Computed values

hexagonal NbSe2 in P63/mmc, hexagonal, freestanding sheet, 1-layer; PBE+D3(BJ); work function: 5.51 eV; vs lab value: NbSe2 (P63/mmc): work function = 5.9 eV
monoclinic NbHf5C6 in C2/m, monoclinic, (010) face, thickness t = 9.8 Å; r2SCAN; work function: 3.27 eV
tetragonal FeMnVTi in P4mm, tetragonal, (110) face, thickness t = 4.1 Å; PBEsol (remark: doubtful); work function: 4.45 eV
B2 GaIr, (110) face, thickness t = 10.8 Å; PBE; work function: 4.94 eV
orthorhombic WCrB2 in Amm2, orthorhombic, (010) face, thickness t = 9.1 Å; LDA (remark: doubtful); work function: 5.03 eV
monoclinic Al4Ni3 in C2/m, monoclinic, (001) face, thickness t = 13.7 Å; LDA; work function: 4.63 eV
rhombohedral RuZrN2 in R-3m, rhombohedral, (11-20) face, thickness t = 9.9 Å; r2SCAN+rVV10; work function: 4.05 eV
tetragonal AlMn in P4/mmm, tetragonal, (110) face, thickness t = 3.9 Å; LDA; work function: 4.57 eV
orthorhombic InNi2Sb in Pmn21, orthorhombic, (100) face, thickness t = 5.7 Å; PBEsol; work function: 4.60 eV
orthorhombic NiSi in Pmmn, orthorhombic, (010) face, thickness t = 11.4 Å; PBE; work function: 4.89 eV; vs lab value: NiSi (Pnma): work function = 4.82 eV
1T-TaS2 in P-3m1, sheet, 1 layer; rev-vdW-DF2; work function: 5.21 eV; vs lab value: TaS2 (P-3m1): work function = 5.2 eV
4Hb-TaSe2 in P63/mmc, sheet, 1 layer; rev-vdW-DF2; work function: 4.87 eV